First-principles data

Calculations on FeIn5La [P4/mmm] with DFT-r2SCAN (remark: not the ground state) yield a density of states within about 0.4 eV of the Fermi energy of 0.535 states/eV per atom, a spin polarisation of the electronic states near the Fermi level of -19.21 % and a maximum spin magnetic moment on a single atom of 2.544 Bohr magnetons.
With HISS+SOC, we obtain for the CdClO2Sb(010) surface [P21/m] (film 6.0 angstroms in thickness) a CBM depth below vacuum of 2.67 eV.
Calculations on the (010) surface of CoCu2Al4 [Cm] (6.9 Å film) with DFT-PBEsol yield a γ_surf of 1.72 J m⁻².
With EAM (force field), we obtain for Co6NiPt2 [C2/m] a V/N of 11.7 Å^3/atom.
Calculations on a V(Li)⁰ center in Br4HgLi2 [P-42m] (supercell of 28 atoms) with DFT-PBEsol yield a total spin moment ms of the cell of 1 Bohr magnetons and a maximum spin magnetic moment on a single atom of 0.151 Bohr magnetons.
Calculations on Ru2Si4Ti3V [Amm2] with PET-OMat-S (machine-learned potential) yield a V/N of 14.4 Å^3/atom.
Calculations on Mn2Co8AlIn5 [P2/m] with DFT-HSE06 (remark: doubtful: it includes the strain energy of another functional's geometry) yield a ΔHf of -0.02 eV per atom.
With DFT-HSE06, we obtain for the (010) surface of Ag2TlAsS4 [I222] (6.8 Å film) a calculated energy gap of 2.56 eV.
With vdW-DF3-opt1, we obtain for the (110) surface of AuCuSi [F-43m] (6.1 Å film) an electron work function of 4.89 eV.
With r²SCAN+rVV10, we obtain for BrCl3Ge4O4Zn2 [P1] a V/N of 17.7 Å^3/atom.
Calculations on As substituting for Te (site 1 of 2) in Pb8Se5Te3 [C2/m] (1 in 9) with DFT-HSE06 yield a calculated largest spacing between adjacent energy levels near the Fermi level of 0.734 eV and a calculated occupied-unoccupied gap of 0.000 eV.
Calculations on CoFe4Ni6Pt [P1] with DFT-PBEsol yield a V/N of 11.1 Å^3/atom.
Calculations on V4In2CN [P-3m1] with r²SCAN+SOC yield a density of states within about 0.4 eV of the Fermi energy of 0.749 states/eV per atom.
Calculations on Mo substituting for W in WPd2 [I4/mmm] (20% Mo) with DFT-r2SCAN yield a cell parameter a of 2.755 Å, a unit-cell edge length c of 11.92 Å, an average nearest-neighbor distance at the 12-coordinate dopant site of 2.749 Å and a relative change in mean atomic volume of -0.168 %.
Calculations on a Se(S) center (next to 2 Nb and 1 Ta) in a sheet of HfNb2S8Ta (site fraction 1/24) with DFT-PBEsol yield a substitutional energy of 0.38 eV.
Calculations on a Sn(Ga) center in a sheet of GaNi3Te2 (25% Sn-doped) with MS0 yield an electron work function of 4.32 eV.
Calculations on a Kr(i)⁰ center in AgHg2InS4 [I-42m] (32-atom supercell, referenced to the pure elements) with DFT-r2SCAN yield an E_f of 2.77 eV.
Calculations on the Al5N6Sc(10-10) surface [P31m] (film 4.8 angstroms in thickness) with DFT-r2SCAN yield a calculated energy gap of 2.67 eV.
Calculations on a nanosheet of BrCrSe with DFT-r2SCAN yield a CBM depth below vacuum of 5.70 eV.
With DFT-r2SCAN, we obtain for B3Mn [C2/m] a polycrystalline P-wave velocity of 10.16 km s⁻¹, a speed of sound (shear waves, polycrystal) of 6.266 km s⁻¹ and a Debye temperature ΘD from the average sound velocity of 1055 K.
Calculations on a V(O)⁰ center (next to 1 Ge, 1 Hf and 1 Si) in GeHf2O8Si [Cmmm] (24-atom supercell, referenced to the pure elements) with DFT-HSE06 (remark: doubtful: it includes the strain energy of another functional's geometry) yield an E_f of 3.92 eV.
With DFT (LDA), we obtain for Co2Ni2Pt [R-3m] a density of states within about 0.2 eV of the Fermi energy of 1.285 states/eV per atom, a spin polarisation of the electronic states near the Fermi level of -73.19 % and a maximum spin magnetic moment on a single atom of 1.710 Bohr magnetons.
Calculations on a Bi(Ca) center (site 1 of 2) in CaMoO4 [C2/m] (site fraction 1/4) with BLYP+U yield a calculated largest spacing between adjacent energy levels near the Fermi level of 2.835 eV and a calculated occupied-unoccupied gap of 0.473 eV. Measurements on undoped CaMoO4 (I41/a) find a band gap of 4.76 eV (single crystal, optical absorption edge).
Calculations on the (11-20) surface of Hf2GaC [R-3m] (4.9 Å film) with DFT-PBEsol yield an electron work function of 3.59 eV.